Simulation summary

DFT (r2SCAN) gives GeIn₂S₄ (C2/m) (remark: doubtful) a hole effective mass (harmonic mean over directions) of 0.380 m0.

DFT-PBEsol predicts that UNi₄In (F4̄3m) (+1.5% [110] uniaxial strain, lateral dimensions fixed) has a net spin moment of 0.06 μB per atom.

DFT (r2SCAN) gives PbCd₃SSe₃ (P3m1) a calculated bandgap of 1.46 eV.

MACE-MPA-0 (machine-learned potential) predicts that Rh₂CoAl₄ (P4/mmm) has a K_0 of 156 GPa.

Experiment gives Sb2SeTe2 (alloy, R-3m) a band gap of 0.38 eV (4.2 K, infrared transmission). hybrid DFT (HSE06) predicts that Sb₂SeTe₂ (R3m) has a calculated bandgap of 0.49 eV.

BEEF-vdW gives TcCl6 (P-31m) a mean atomic volume of 27.6 Å3/atom.

DFT (r2SCAN) gives Mg₂ZrNi₄Ge (P4/mmm) (fixed Mg₂ZrRh₄Ge cell) a nearest-neighbor distance averaged over all atoms of 2.655 Å and an average nearest-neighbor distance at the 14-coordinate Ni site of 2.870 Å.

MACE-MPA-0 (machine-learned potential) predicts that orthorhombic LaTaO₄ has a formation enthalpy of -3.43 eV/atom.

In experiments on C19Cr2Fe3O19Sb2 (P-1), a = 9.105, b = 10.458, c = 16.242 Å (single crystal, 293 K, single-crystal X-ray diffraction, on the paper's own axes). r2SCAN+rVV10 gives C₁₉Cr₂Fe₃O₁₉Sb₂ (P1̄) a unit-cell edge length a of 8.832 Å, a cell parameter along the b axis of 10.16 Å, a c lattice constant of 15.71 Å, a density of 2.537 g/cm3, a nearest-neighbor distance averaged over all atoms of 1.278 Å and a smallest first-neighbour distance of carbon of 1.142 Å.

SevenNet-0 (machine-learned potential) predicts that NaScSSe (R3m) has a mean atomic volume of 21.9 Å3/atom.

vdW-DF2 gives Zr4Pd5In (P4/mmm) a calculated bandgap of 0.00 eV.

SevenNet-l3i5 (machine-learned potential) predicts that CrNb₉ (P4/mmm) has a single-crystal elastic constant C11 of 235.6 GPa, a single-crystal elastic constant C12 of 151.0 GPa, a single-crystal elastic constant C13 of 147.8 GPa, a single-crystal elastic constant C33 of 214.8 GPa and a single-crystal elastic constant C44 of -3.86 GPa.

DFT (LDA) gives ZrV₂SnSe₈ (P3̄m1) (FM state) (remark: doubtful: it includes the strain energy of another functional's geometry) a formation enthalpy of -0.72 eV/atom.

DFT (r2SCAN) gives Cu₈SiGe₃S₁₂ (P1) a mean atomic volume of 19.0 Å3/atom.

WC gives Cs₂Rh₂NiS₄ (Cmme) a calculated bandgap of 0.27 eV.

HSE12 gives cubic perovskite BaMoO₃ a Poisson's ratio (Voigt–Reuss–Hill average) of 0.277, an isotropic aggregate V_P of 6.980 km s⁻¹, a v_t (polycrystal) of 3.874 km s⁻¹ and an elastic Debye temperature θ_D of 548.5 K.

When SiS2 (I-42d) at ambient pressure is measured, the volume is 21.34 Å³/atom (diffraction). MACE-MPA-0+D3(BJ) (machine-learned potential) predicts that CdI2-type SiS₂ (P3̄m1) (pressurized to 8 GPa) has a mean atomic volume of 15.7 Å3/atom.

SevenNet-l3i5 (machine-learned potential) predicts that BaVMnP₂ (I4̄m2) ((001) plane strained biaxially by -1.5%) has a mean atomic volume of 19.0 Å3/atom.

MACE-MPA-0 (machine-learned potential) gives YTi₂Al₄ (I4/mmm) a polycrystalline shear modulus in the Voigt-Reuss-Hill approximation of 55.50 GPa, a Young's modulus E in the Hill approximation of 137.6 GPa, a single-crystal elastic constant C11 of 148.2 GPa, a single-crystal elastic constant C12 of 69.44 GPa, a single-crystal elastic constant C13 of 53.06 GPa and a single-crystal elastic constant C33 of 145.7 GPa.

hybrid DFT (HSE06) predicts that Sc₂IrNi₂Pt (P1) (remark: doubtful: it includes the strain energy of another functional's geometry) has a formation enthalpy of -0.77 eV/atom.

hybrid DFT (HSE06) gives Mg₄PdPt₂ (R3̄m) a K_0 of 92 GPa.

r2SCAN+D3(BJ) gives C₄H₁₀Br₂CuN₁₀ (P1̄) a net spin moment of 0.04 μB per atom.

DFT-PBEsol predicts that Co5Al (P-62m) (+2% biaxial strain in the (0001) plane, other dimensions held) has a net spin moment of 1.15 μB per atom.

hybrid DFT (HSE06) gives Co₃AgCu₄ (Cm) a calculated bandgap of 0.00 eV.